Computed values

formula & symmetry & functional & result & observed \\
\hline
double perovskite Ba2MgWO6 & Fm-3m & r2SCANh & enthalpy of formation -3.00 eV/atom & - \\
hexagonal Ti$_2$InC & P6$_3$/mmc, No. 194 & r2SCAN & a 3.132 Å; unit-cell parameter c 14.138 Å & a = 3.13, c = 14.06 Å (MAX phase) \\
orthorhombic AgCd$_2$GaS$_4$ & Pmn2$_1$, No. 31 & OFR2 & a 8.114 Å; cell parameter along the b axis 6.885 Å; unit-cell parameter c 6.594 Å & a = 8.139, b = 6.939, c = 6.601 Å (on the paper's own axes) \\
Ba4Ru3O10 & Cmce & revTPSS & enthalpy of formation -1.97 eV/atom & - \\
monoclinic AgAuTe$_4$ & P2/c, No. 13 & PBE & G$_{iso}$ 17.1 GPa; orientation-averaged Young's modulus 42.5 GPa; orientation-averaged Poisson's ratio 0.242; single-crystal elastic constant C11 53.4 GPa; single-crystal elastic constant C12 19.6 GPa; single-crystal elastic constant C13 18.7 GPa & - \\
rutile MnF2 & P42/mnm & LDA & bulk modulus B 108 GPa & bulk modulus = 88.3 GPa (ultrasonics) \\
gallium(III) nitride (GaN) & - & BEEF-vdW, with its ensemble's spread & enthalpy of formation -0.40 eV/atom & formation enthalpy = -37.7 kcal/mol (N2 equilibrium pressure) \\
hexagonal Gd$_5$Si$_3$ & P6$_3$/mcm, No. 193 & r2SCAN+D3 & enthalpy of formation -0.75 eV/atom & - \\